Calculated properties

According to r2SCAN+rVV10, Sn2Si3Ge5 [R3m] has a volume of 23.9 Å³/atom. At the MACE-MPA-0 (machine-learned potential) level, Mg5O2Te3 [I-4m2] shows a volume of 22.9 Å³/atom. At the r2SCAN level, ordered Zn0.5Cd0.25Hg0.25S0.75Se0.25 [Pm] (biaxial ε_∥ = -1.2%, (001) plane) shows a volume of 22.9 Å³/atom. According to r2SCAN+SOC, Sc2PdAg [P4/mmm] has a volume of 18.9 Å³/atom. According to PBEsol, Ta3Ru4Cu [Pmmm] (+3% uniaxial strain along [001]) has a volume of 14.9 Å³/atom. According to HSE06, ordered Mo0.5W1.5Ta [Cmm2] has a volume of 16.4 Å³/atom. According to HISS, HfPt [P4/nmm] has a volume of 18.9 Å³/atom. When HfPt (Pm-3m) is measured, the volume is 16.85 Å³/atom (diffraction). At the PET-OMAD-S (machine-learned potential) level, Ta2V [I4/mmm] shows a volume of 16.1 Å³/atom. At the OFR2 level, TiRuNi2 [P4/mmm] shows a volume of 12.2 Å³/atom. According to r2SCAN, Mg2EuAs2 [P-3m1] (biaxial ε_∥ = -1%, (0001) plane) has a volume of 23.9 Å³/atom. At the PBEsol level, ordered Mo0.5W0.5Ge2 [Cmmm] shows a volume of 14.9 Å³/atom. At the rVV10 level, Ge2Te3 [P-31m] shows a volume of 30.8 Å³/atom. According to SG4, BaCo2Si2 [I4/mmm] has a volume of 17.8 Å³/atom. At the r2SCAN level, B2PSb [I-42d] shows a volume of 14.5 Å³/atom. According to PBEsol, NbSnO4 [P213] has a volume of 14.4 Å³/atom. According to LDA, NiWB2 [Pm] has a volume of 9.1 Å³/atom. At the vdW-DF-cx level, ordered LiBeP0.5As0.5 [P-6m2] shows a volume of 14.8 Å³/atom. According to PBEsol, Nb3CN2 [Amm2] has a volume of 11.5 Å³/atom. At the r2SCAN level, zinc blende AlP [F-43m] shows a volume of 20.6 Å³/atom. At the SG4 level, ordered Cd0.5Zn0.5Se [Pmc21] shows a volume of 25.2 Å³/atom. According to r2SCAN, Fr2AuScBr2Cl4 [I4/mmm] has a volume of 33.1 Å³/atom. According to PBEsol, CaF2 [Fm-3m] has a volume of 13.3 Å³/atom. In the lab, it shows a volume of 13.59 Å³/atom (298 K, diffraction). According to SCAN, TiCo2Si [Fm-3m] has a volume of 11.6 Å³/atom. According to MS2, ScAu5 [P4/mmm] has a volume of 17.6 Å³/atom. According to MACE-MPA-0 (machine-learned potential), Y4GaSi3 [Cm] has a volume of 22.3 Å³/atom. At the PBEsol+SOC level, SbRh3 [Pm-3m] shows a volume of 14.9 Å³/atom. According to r2SCAN, FeAlH6 [R-3] has a volume of 7.2 Å³/atom. According to OFR2, Ag2Ga2GeO6 [C2/m] (at p = 9 GPa) has a volume of 11.5 Å³/atom. At the r2SCAN+D3(BJ) level, Al2TeSe [P-6m2] shows a volume of 28.0 Å³/atom. At the vdW-DF level, CoN [F-43m] (at p = 9 GPa) shows a volume of 9.7 Å³/atom. At the PBEsol level, AlBAsSb [R3m] (at p = 8 GPa) shows a volume of 17.4 Å³/atom. At the PBEsol level, ZrVAl2 [I4/mmm] shows a volume of 16.4 Å³/atom.